Calculated properties

formula & space group & system & method & result & lab value \\
\hline
Se$_{4}$Sn$_{2}$Te$_{2}$Ti & C2/m, No. 12 & at 3 GPa & rVV10 & volume 26.2 Å³/atom & - \\
In6NP2As3 & P3m1 & - & GFN1-xTB (tight binding) & lowest optical phonon at the zone centre (negative if imaginary) 11.62 cm⁻¹ & - \\
scandium monosulfide (ScS) & P$\bar{6}$m2, No. 187 & same cell size and shape as ScSe & HSE06 & calculated band gap 0.00 eV & unstrained ScS (Fm-3m): band gap 0 eV (a metal, no gap) \\
AgBrCl & P2$_{1}$/m, No. 11 & - & HSE06+D3(BJ) & volume 25.0 Å³/atom & - \\
CdZn3Te2Se2 & Amm2 & - & MACE-MPA-0 (machine-learned potential) & shear modulus (Hill average) 19.42 GPa; Young's modulus (Hill average) 51.12 GPa; highest zone-centre vibration of the computed cell 178.1 cm⁻¹; Poisson's ratio (Hill average) 0.316; longitudinal speed of sound in a polycrystal 3.694 km/s; transverse speed of sound in a polycrystal 1.915 km/s & - \\
BaMnSn & P4/nmm, No. 129 & - & r2SCAN+rVV10 & energy of formation -0.57 eV/atom & - \\
CsCuF$_{5}$ & Immm, No. 71 & - & HSE06 & calculated band gap 0.00 eV & - \\
Ag$_{2}$BInS$_{4}$ & I$\bar{4}$, No. 82 & biaxially strained by +3% in the (001) plane, cell otherwise fixed & r2SCAN+D3(BJ) & lowest optical phonon at the zone centre (negative if imaginary) 31.59 cm⁻¹; mean electronic relative permittivity 6.779; long-wavelength refractive index (mean over directions) 2.604 & - \\
CNbSnW & P$\bar{3}$m1, No. 164 & - & HSE06 & density of states within about 0.2 eV of the Fermi level 0.440 states/eV per atom & - \\
CdAl2SeTe3 & P1 & +3% uniaxial strain along [010], other dimensions held & PBEsol & lowest optical phonon at the zone centre (negative if imaginary) 51.19 cm⁻¹; mean electronic relative permittivity 7.826; long-wavelength refractive index (mean over directions) 2.797 & - \\
B1 hafnium carbide & - & +1.5% uniaxial deformation along [110] & r²SCAN & phonon-limited resistivity at 300 K 14.1 μΩ cm & unstrained HfC (Fm-3m): resistivity 40 μΩ cm (ceramic) \\
AlBN$_{2}$ & P$\bar{4}$m2, No. 115 & at 5 GPa & mBJ & calculated smallest direct gap 4.546 eV & - \\